First-principles data

Task: estimate the HSE06@PBE result for a sheet of PdPtSe2S2.
Answer: calculated Eg^dir 2.301 eV

Q: What does PBEsol give for fluorite-type CoSi2 [Fm-3m] (-2.25% biaxial strain in the (110) plane)?
A: The near-Fermi-level density of states (DOS, window half-width ≈ 0.2 eV) is 0.333 states/eV per atom, the Fermi velocity averaged over the Fermi surface is 7.498 10⁵ m/s, the energy relative to the unstrained structure is 14.72 meV per atom and the average in-plane stress (tensile positive) is -8.674 GPa.

Task: estimate the LDA result for Cd1 Pb1 Se1 Te1 [P3m1, no. 156].
Answer: volume per atom 34.2 Å3/atom

Q: What does revPBE give for RuPtNi2Al8 [C2]?
A: The formation energy per atom is -0.49 eV atom⁻¹.

Q: What does r2SCAN give for CrMnSeTe [P3m1] (remark: doubtful: it includes the strain energy of another functional's geometry)?
A: The formation energy per atom is 0.26 eV atom⁻¹.

Q: What does PBE0 give for B2 Ga1 N2 P1 [P3m1, no. 156] (using the AlB2N2P cell parameters)?
A: The calculated band gap is 2.40 eV.

Q: What does SevenNet-0 (machine-learned potential) give for ordered Ta0.5Nb0.5P [Imm2, no. 44] ((010)-plane biaxial strain: -1.2%) (remark: without LO-TO splitting)?
A: The top zone-centre optical mode is 324 cm^-1.

Q: What does HSE06@PBE give for Ge2SiN4 [P21/m] (+2.4% biaxial strain in the (001) plane)?
A: The calculated Eg^dir is 4.410 eV.

Q: What does PBE give for Mn1 O1 [R-3m, no. 166] (under biaxial strain of -3% in the (0001) plane, other dimensions fixed)?
A: The energy relative to the unstrained structure is 24.24 meV per atom and the average in-plane stress (tensile positive) is -12.55 GPa.

Task: estimate the HSEsol result for ordered MgZr0.5Ti0.5S3 [R3, no. 146].
Answer: calculated band gap 1.96 eV

Task: estimate the HSE06+D3(BJ) result for O6 Sn1 Sr2 Zr1 [Fm-3m, no. 225].
Answer: calculated band gap 5.90 eV

Experiment gives PbSnO3 (Fd-3m) a volume of 15.39 Å³/atom (diffraction).
Q: What does PET-MAD-S 1.6 (machine-learned potential) give for cubic perovskite PbSnO3 [Pm-3m, no. 221]?
A: The volume per atom is 13.6 Å3/atom.